LiLuRuH6 (space group F-43m) was studied in vdW-DF2, where its average volume per atom equals 9.1 A^3/atom. Within MACE-MPA-0 (machine-learned potential), Co4 V3 Zn1 (space group R3̄m, #166) is found to have an average volume per atom of 11.9 A^3/atom. Ag1 Au1 Cu1 Zn1 (space group F4̄3m, #216) was studied in MS2, where its average volume per atom equals 14.6 A^3/atom. monoclinic nickel diphosphide was studied in PET-OMAD-S (machine-learned potential), where its average volume per atom equals 14.4 A^3/atom. When it is measured, the volume is 14.59 Å³/atom (diffraction). Within TM, In1 Sc2 Zr1 (space group P4/mmm, #123) is found to have an average volume per atom of 22.7 A^3/atom. Within r²SCAN, C2 Si1 Zr1 (space group Cm, #8) is found to have an average volume per atom of 12.4 A^3/atom. Br1 I1 Na4 O1 (space group I4mm, #107) was studied in GGA-PBEsol, where its average volume per atom equals 22.9 A^3/atom. Pd4 Se1 (space group P4̄2₁c, #114) (+1.2% uniaxial strain along [001]) was studied in GGA-PBEsol, where its average volume per atom equals 15.4 A^3/atom.